crystal & symmetry & case & theory & remark & result & experiment \\
\hline
palmierite-type strontium orthovanadate & - & - & HSE06 & - & calculated least direct gap 5.48 eV & band gap 3.45 eV (powder, 295 K, UV-visible diffuse reflectance) \\
BaC$_{4}$O$_{4}$ (barium squarate) & No. 140 & - & HSE06 & - & calculated least direct gap 4.26 eV; calculated band gap with spin-orbit coupling 4.15 eV & - \\
double perovskite MgPb$_{2}$TeO$_{6}$ & No. 225 & - & HSE06 & - & calculated least direct gap 4.21 eV; calculated band gap with spin-orbit coupling 3.82 eV & - \\
LaSb$_{3}$Se$_{6}$ & No. 11 & - & HSE06 & - & calculated least direct gap 1.03 eV; density 5.74 g/cm³; energy above competing phases 54 meV/atom & - \\
brucite Mg(OH)2 & P-3m1 & - & HSE06+D3 & - & calculated least direct gap 6.56 eV; density 2.51 g/cm³; energy above competing phases -5 meV/atom & density 2.4 g/cm³ (brucite, synthetic) \\
m-lithium zirconate & - & - & r²SCAN0 & - & calculated least direct gap 6.76 eV; calculated band gap with spin-orbit coupling 6.74 eV; density 4.25 g/cm³; energy above competing phases -14 meV/atom & smallest direct gap 5.5 eV (powder, UV-vis diffuse reflectance), density 4150 kg/m³ (298 K, theoretical density) \\
Na3VO4 & Pmn21 & - & r2SCAN & - & calculated least direct gap 4.55 eV & - \\
GeSb2Se4 & R3m & - & HSE06 & - & calculated least direct gap 0.32 eV & - \\
NdLaTe$_{3}$ & No. 62 & - & HSE06 & 4f levels left out & calculated least direct gap 0.48 eV & - \\
Sn$_{2}$BeMgAs$_{4}$ & No. 82 & - & HSE06 & - & calculated least direct gap 1.27 eV & - \\
Ti$_{5}$PtBa$_{6}$O$_{18}$ & No. 156 & - & HSE06 & - & calculated least direct gap 3.70 eV; calculated band gap with spin-orbit coupling 3.37 eV & - \\
Sr2CaF6 & Immm & - & HSE06 & - & calculated least direct gap 9.23 eV & - \\
ordered Ta$_{1.5}$Nb$_{0.5}$S$_{3}$ & No. 182 & - & r2SCAN & - & calculated least direct gap 0.42 eV & - \\
calcite-type lutetium borate & - & - & HSE06 & - & calculated least direct gap 7.35 eV; calculated band gap with spin-orbit coupling 6.98 eV & - \\
Ag2GeS3 & Cmc21 & - & HSE06 & - & calculated least direct gap 1.83 eV; calculated band gap with spin-orbit coupling 1.63 eV & smallest direct gap 2.13 eV (powder, UV-vis diffuse reflectance), optical gap 2.04 eV (extrapolated as for an indirect gap, at an unstated temperature, by diffuse reflectance, on a polycrystalline sample) \\
ilmenite-type cadmium titanate & - & - & HSE06 & - & calculated least direct gap 4.76 eV & CdTiO3 (R-3): band gap 4.0 eV (film, 151.04 nm, UV-Vis transmission) \\
ZnCa$_{5}$O$_{6}$ & No. 12 & - & HSE06 & - & calculated least direct gap 5.00 eV & - \\
ilmenite-type lithium metaarsenate & No. 148 & - & HSE06 & - & calculated least direct gap 6.06 eV; calculated band gap with spin-orbit coupling 5.85 eV & - \\
ZnIn$_{2}$Te$_{4}$ (zinc indium telluride) & No. 82 & - & HSE06 & - & calculated least direct gap 1.73 eV & smallest direct gap 1.87 eV (reflectivity) \\
BiSb$_{3}$Te$_{6}$ & No. 160 & - & HSE06 & - & calculated least direct gap 0.54 eV & BiSb3Te6 (alloy, R-3m): band gap 0.17 eV (FTIR absorption edge) \\
ZnAg$_{2}$GeTe$_{2}$Se$_{2}$ & No. 1 & - & HSE06 & - & calculated least direct gap 1.08 eV; calculated band gap with spin-orbit coupling 0.96 eV & - \\
RuSi$_{2}$ & No. 64 & - & HSE06 & - & calculated least direct gap 1.14 eV; calculated band gap with spin-orbit coupling 1.14 eV & - \\
Hg3BeSe4 & I-42m & - & HSE06 & - & calculated least direct gap 0.76 eV & - \\
fergusonite praseodymium niobate & - & - & HSE06 & 4f levels left out & calculated least direct gap 5.36 eV & - \\
SrLiSb & No. 62 & - & HSE06 & - & calculated least direct gap 1.21 eV; calculated band gap with spin-orbit coupling 1.03 eV & - \\
ZrK$_{2}$Te$_{3}$ & No. 14 & - & HSE06 & - & calculated least direct gap 0.82 eV; calculated band gap with spin-orbit coupling 0.68 eV & - \\
K$_{2}$C$_{2}$ (potassium carbide) & No. 142 & - & HSE06 & - & calculated least direct gap 4.55 eV & - \\
Sn$_{5}$As$_{3}$O$_{12}$F & No. 176 & - & HSE06 & - & calculated least direct gap 3.83 eV & - \\
AlHg$_{2}$CuTe$_{4}$ & No. 31 & - & HSE06 & - & calculated least direct gap 0.95 eV; calculated band gap with spin-orbit coupling 0.71 eV & - \\
GaBi$_{11}$F$_{36}$ & No. 5 & nonmagnetic calculation & r²SCAN0 & - & calculated least direct gap 7.42 eV; density 8.26 g/cm³ & - \\
BeHg$_{3}$Te$_{4}$ & No. 215 & - & HSE06 & - & calculated least direct gap 0.93 eV & - \\
Be$_{2}$Lu$_{2}$GeO$_{7}$ & No. 113 & - & HSE06 & - & calculated least direct gap 6.19 eV & - \\